Simulation summary

crystal, symmetry, system, functional, remark, result, experiment
ordered GeS₀.₅Se₁.₅, C2, -, GGA-PBE, -, cell length a 11.10 Å; unit-cell parameter b 6.075 Å; c-axis lattice parameter 5.953 Å; crystal density 4.002 g cm⁻³; average distance from each atom to its closest neighbor 2.331 Å; conventional-cell β 121.1 degrees, -
Fe7Ni, Im-3m, +3% uniaxial strain along [110], EAM (force field), -, cell volume per atom 12 Å³ per atom, -
Ta₂RbO₅, Cmmm, -, GGA-PBEsol, -, density of states within about 0.4 eV of the Fermi energy 0.174 states/eV per atom, -
vacancy-ordered double perovskite SnRb₂Br₆, Fm3̄m, +0.5% equibiaxial strain in (110), GGA-PBE, -, mean electronic dielectric constant ε_∞ 3.244; zero-frequency electronic refractive index (directional average) 1.801, -
ordered Li₀.₅Na₀.₅Br, P4/mmm, -, AM05, -, conduction-band effective mass 0.32 m_e, -
GaInPI, P4mm, -, LDA, -, calculated bandgap 0.0 eV, -
ordered TlSn₀.₅Ge₀.₅Cl₃, P4/mmm, P = 8 GPa, GGA-PBEsol, -, cell volume per atom 25 Å³ per atom, -
Tl₂SbBi, P4/mmm, P = 6 GPa, PBE+D3(BJ), -, crystal density 11.57 g cm⁻³; average distance from each atom to its closest neighbor 3.246 Å; ⟨d⟩ from the Tl site to its 12 NNs 3.354 Å, -
TlGaSe₂, R3̄m, -, GGA-PBEsol, without LO-TO splitting, highest Γ-point phonon frequency 196 1/cm, -
Mo₃TaS₅Se₃, Pm, -1.5% [001] uniaxial strain, PBE+D3(BJ), -, density of states within about 0.4 eV of the Fermi energy 0.231 states/eV per atom; strain energy E_s 1.181 meV/atom; applied uniaxial stress (σ > 0 for tension) -1.133 GPa, -
GaInO3, R3c, -, GGA-PBEsol, without LO-TO splitting, highest Γ-point phonon frequency 632 1/cm, -
BiMnLiF₆, P321, -, PBE+U, -, ΔH_f -2.9 eV/atom, -
orthorhombic tridymite (SiO2), C2221, -0.8% uniaxial strain along [100], r²SCAN, -, strain energy E_s 0.166 meV/atom; applied uniaxial stress (σ > 0 for tension) -0.435 GPa, -
CsCl-type InPd, -, "(001) biaxial strain, ε_∥ = +3%, ε_⊥ = 0", GGA-PBE, -, average distance from each atom to its closest neighbor 2.920 Å; shortest center-to-vertex distance in the In coordination polyhedron 2.920 Å; longest In–neighbour distance in the first coordination sphere 2.920 Å, -
NiCoFe, P3m1, -, GGA-PBEsol, -, cell length a 2.457 Å; c-axis lattice parameter 6.097 Å; crystal density 9.036 g cm⁻³; average distance from each atom to its closest neighbor 2.457 Å; shortest center-to-vertex distance in the Ni coordination polyhedron 2.457 Å; longest Ni–neighbour distance in the first coordination sphere 2.478 Å, -
hexagonal LiZnSb, P63mc, at 3 GPa, r²SCAN, -, cell volume per atom 19 Å³ per atom, -
CuBa₂Te₃, P6̄, -, LDA, -, calculated bandgap 0.0 eV, -
cubic SrZrO3, Pm-3m, -, PBE0@PBE, -, calculated bandgap 5.9 eV, -
CoRu, P3m1, +2% equibiaxial strain in (0001), GGA-PBEsol, -, magnetic moment 0.6 μ_B/atom, -
cubic ZrO2, Fm-3m, -, GW (G₀W₀@PBE), -, calculated minimum direct band gap 5.269 eV, "ZrO2 (monoclinic, P21/c): smallest direct gap = 5.3 eV (electron energy loss spectroscopy)"
rutile VO2, P42/mnm, spins ferromagnetic, GGA-PBE, -, density of states within about 0.4 eV of the Fermi energy 0.544 states/eV per atom; spin polarisation near the Fermi level 85.33 %; maximum local spin moment 1.051 Bohr magnetons, -
BN, P6̄m2, +2% equibiaxial strain in (0001), GFN1-xTB (tight binding), -, min. optical phonon freq. at Γ (imag. as negative) 13.76 1/cm, -
rhombohedral AgBiSe2, R-3m, -0.8% biaxial strain in the (10-10) plane, GGA-PBE, -, cell volume per atom 25 Å³ per atom, unstrained AgBiSe2 (R-3m): volume = 24.77 Å³/atom (diffraction)
Ti₆ZrN₇, C2/m, +1.6% equibiaxial strain in (001), PET-OMAD-S (machine-learned potential), -, strain energy E_s 6.923 meV/atom; half-trace of the in-plane stress tensor (compression negative) 7.023 GPa, -